First-principles data

monoclinic GaAl3Cd2Se8 (C2, #5)
functional: DFT (r2SCAN)
D_calc: 4.587 g/cm³
mean nearest-neighbour distance: 2.438 Å
lattice parameter a: 8.236 Å
unit-cell parameter b: 10.75 Å
c: 8.237 Å
β (conventional cell): 90.00 °

Sb2S3 (Pnma)
functional: PBE+D3(BJ)
D_calc: 4.821 g/cm³
mean nearest-neighbour distance: 2.545 Å
lattice parameter a: 11.16 Å
unit-cell parameter b: 3.842 Å
c: 10.91 Å
average nearest-neighbor distance for sulfur atoms: 2.549 Å
observed: density = 4.5 g/cm³ (stibnite), a = 11.334 Å (powder XRD, on the paper's own axes)

Ba2SrHf2TiO9 (Cmmm)
functional: DFT (r2SCAN)
D_calc: 7.386 g/cm³
mean nearest-neighbour distance: 2.173 Å
lattice parameter a: 5.772 Å
unit-cell parameter b: 17.30 Å
c: 4.102 Å
mean Ti–neighbor distance (6 nearest neighbors): 1.995 Å

trigonal PbSbAsO6 (P-31c, #163)
functional: DFT-PBEsol
D_calc: 6.739 g/cm³
mean nearest-neighbour distance: 1.957 Å
lattice parameter a: 5.130 Å
c: 10.81 Å
mean As–neighbor distance (6 nearest neighbors): 1.868 Å
mean Sb–neighbor distance (6 nearest neighbors): 1.995 Å

θ-TaN
functional: DFT-PBEsol
D_calc: 15.20 g/cm³
mean nearest-neighbour distance: 2.218 Å
mean N–neighbor distance (6 nearest neighbors): 2.218 Å
observed: TaN (phase not stated): density = 13.8 g/cm³ (given as specific gravity)

monoclinic Li2CS3 (C2/c, #15)
functional: DFT-PBEsol
D_calc: 1.771 g/cm³
mean nearest-neighbour distance: 1.929 Å
lattice parameter a: 10.34 Å
unit-cell parameter b: 6.120 Å
c: 7.599 Å
β (conventional cell): 107.8 °

orthorhombic W2Mo2ZrHf (Imm2, #44)
functional: DFT-PBE
D_calc: 12.47 g/cm³
mean nearest-neighbour distance: 2.840 Å
lattice parameter a: 5.359 Å
unit-cell parameter b: 5.412 Å
c: 7.613 Å
mean W–neighbor distance (6 nearest neighbors): 2.697 Å

monoclinic Li2AsPSe4 (Cm, #8)
functional: DFT-PBEsol
D_calc: 4.513 g/cm³
mean nearest-neighbour distance: 2.410 Å
mean As–neighbor distance (3 nearest neighbors): 2.541 Å
mean P–neighbor distance (3 nearest neighbors): 2.342 Å

Nb12Al2GaSn (Fm-3)
functional: DFT (r2SCAN)
D_calc: 7.992 g/cm³
mean nearest-neighbour distance: 2.635 Å
lattice parameter a: 10.41 Å
mean Ga–neighbor distance (12 nearest neighbors): 2.882 Å
mean Sn–neighbor distance (12 nearest neighbors): 2.964 Å

orthorhombic In2Al2Sb3N (Cmm2, #35)
functional: DFT (r2SCAN)
D_calc: 5.292 g/cm³
mean nearest-neighbour distance: 2.320 Å
lattice parameter a: 8.377 Å
unit-cell parameter b: 8.437 Å
c: 5.886 Å
average nearest-neighbor distance for indium atoms: 2.355 Å

monoclinic W4Ta2C5N (Cm, #8)
functional: DFT (r2SCAN)
D_calc: 15.12 g/cm³
mean nearest-neighbour distance: 2.195 Å
lattice parameter a: 5.901 Å
unit-cell parameter b: 5.706 Å
c: 7.783 Å
β (conventional cell): 100.9 °

KAgNa2Ti2O6 (C2)
functional: DFT-PBEsol
D_calc: 3.864 g/cm³
mean nearest-neighbour distance: 2.047 Å
lattice parameter a: 5.694 Å
unit-cell parameter b: 11.05 Å
c: 5.321 Å
β (conventional cell): 98.89 °

triclinic Se2S7 (P1, #1)
functional: PBE+D3(BJ)
D_calc: 3.016 g/cm³
mean nearest-neighbour distance: 2.124 Å
lattice parameter a: 6.153 Å
unit-cell parameter b: 6.247 Å
c: 6.266 Å
mean Se–neighbor distance (2 nearest neighbors): 2.262 Å

triclinic Ge2SnSiO8 (P1, #1)
functional: DFT-PBE
D_calc: 3.526 g/cm³
mean nearest-neighbour distance: 1.729 Å
lattice parameter a: 5.117 Å
unit-cell parameter b: 5.169 Å
c: 7.479 Å
mean Si–neighbor distance (4 nearest neighbors): 1.639 Å

Na8Tl2ClF7Br2 (Pm)
functional: DFT-PBEsol
D_calc: 4.328 g/cm³
mean nearest-neighbour distance: 2.447 Å
lattice parameter a: 6.206 Å
unit-cell parameter b: 3.596 Å
c: 16.00 Å
β (conventional cell): 98.31 °

orthorhombic ordered Ta0.5Nb0.5W6 (Cmmm, #65)
functional: DFT (r2SCAN)
D_calc: 18.14 g/cm³
mean nearest-neighbour distance: 2.741 Å
lattice parameter a: 4.510 Å
unit-cell parameter b: 31.61 Å
c: 3.184 Å
mean Nb–neighbor distance (8 nearest neighbors): 2.787 Å

NaCl-type YbS
functional: DFT (r2SCAN)
D_calc: 7.938 g/cm³
observed: density = 7.38 g/cm³

monoclinic CuZnCdMgO4 (Pm, #6)
functional: DFT-PBEsol
D_calc: 5.420 g/cm³
mean nearest-neighbour distance: 1.982 Å
lattice parameter a: 5.213 Å
unit-cell parameter b: 3.310 Å
c: 5.852 Å
β (conventional cell): 90.17 °

Co2Ni2CuPd3 (Pmm2)
functional: DFT-PBE
D_calc: 10.00 g/cm³
mean nearest-neighbour distance: 2.538 Å
lattice parameter a: 2.693 Å
unit-cell parameter b: 3.504 Å
c: 10.87 Å
mean Cu–neighbor distance (12 nearest neighbors): 2.682 Å

tetragonal ordered AgI0.5Br0.5 (P4/mmm, #123)
functional: DFT-PBEsol
D_calc: 7.046 g/cm³
mean nearest-neighbour distance: 2.895 Å
mean Br–neighbor distance (6 nearest neighbors): 2.920 Å
mean I–neighbor distance (6 nearest neighbors): 2.920 Å

monoclinic Ga2AlB3P6 (Cm, #8)
functional: DFT-PBE
D_calc: 3.300 g/cm³
mean nearest-neighbour distance: 2.085 Å
lattice parameter a: 6.135 Å
unit-cell parameter b: 10.63 Å
c: 6.281 Å
β (conventional cell): 109.0 °

tetragonal AlBN2 (P-4m2, #115)
functional: DFT-PBEsol
D_calc: 3.389 g/cm³
mean nearest-neighbour distance: 1.693 Å
mean B–neighbor distance (4 nearest neighbors): 1.643 Å
mean Al–neighbor distance (4 nearest neighbors): 1.842 Å

In2Ga3AlSb3As3 (Cm)
functional: DFT (r2SCAN)
D_calc: 5.298 g/cm³
mean nearest-neighbour distance: 2.548 Å
lattice parameter a: 22.14 Å
unit-cell parameter b: 4.248 Å
c: 7.038 Å
β (conventional cell): 90.19 °

triclinic Si3GeN4O2 (P1, #1)
functional: DFT-PBEsol
D_calc: 3.281 g/cm³
mean nearest-neighbour distance: 1.683 Å
lattice parameter a: 4.926 Å
unit-cell parameter b: 5.299 Å
c: 5.311 Å
mean Si–neighbor distance (4 nearest neighbors): 1.707 Å

monoclinic ThSe2S (Pm, #6)
functional: r2SCAN+D3(BJ)
D_calc: 6.241 g/cm³
mean nearest-neighbour distance: 2.604 Å
lattice parameter a: 5.628 Å
unit-cell parameter b: 4.203 Å
c: 9.571 Å
β (conventional cell): 97.31 °

rhombohedral Mg3CaTe8 (R-3, #148)
functional: DFT (r2SCAN)
D_calc: 5.038 g/cm³
mean nearest-neighbour distance: 2.849 Å
lattice parameter a: 10.18 Å
c: 12.50 Å
mean Mg–neighbor distance (6 nearest neighbors): 2.977 Å
mean Ca–neighbor distance (6 nearest neighbors): 3.161 Å

trigonal ordered Na0.5Li0.5Se (P3m1, #156)
functional: DFT-PBE
D_calc: 3.405 g/cm³
mean nearest-neighbour distance: 2.678 Å
lattice parameter a: 4.472 Å
c: 10.58 Å
average nearest-neighbor distance for selenium atoms: 2.473 Å

monoclinic Ta3HfO8 (C2/m, #12)
functional: DFT-PBEsol
D_calc: 9.889 g/cm³
mean nearest-neighbour distance: 2.027 Å
lattice parameter a: 9.802 Å
unit-cell parameter b: 5.972 Å
c: 4.873 Å
β (conventional cell): 90.58 °

tetragonal ordered Ta0.5Nb0.5Te4 (P422, #89)
functional: DFT-PBEsol
D_calc: 7.570 g/cm³
mean nearest-neighbour distance: 2.861 Å
lattice parameter a: 6.476 Å
c: 6.772 Å
mean Ta–neighbor distance (8 nearest neighbors): 2.862 Å
mean Nb–neighbor distance (8 nearest neighbors): 2.861 Å

monoclinic Ni2FeC (Cc, #9)
functional: DFT-PBEsol
D_calc: 8.017 g/cm³
mean nearest-neighbour distance: 1.865 Å
lattice parameter a: 7.855 Å
unit-cell parameter b: 4.522 Å
c: 5.052 Å
β (conventional cell): 121.2 °

tetragonal Zn2Ru3FeGe2 (I4mm, #107)
functional: DFT-PBE
D_calc: 9.628 g/cm³
mean nearest-neighbour distance: 2.565 Å
lattice parameter a: 4.278 Å
c: 11.97 Å
mean Ru–neighbor distance (14 nearest neighbors): 2.789 Å
mean Fe–neighbor distance (14 nearest neighbors): 2.773 Å

monoclinic Bi2Sb2Se3TeS2 (Cm, #8)
functional: PBE+D3(BJ)
D_calc: 6.625 g/cm³
mean nearest-neighbour distance: 2.823 Å
lattice parameter a: 19.19 Å
unit-cell parameter b: 4.080 Å
c: 7.035 Å
β (conventional cell): 97.04 °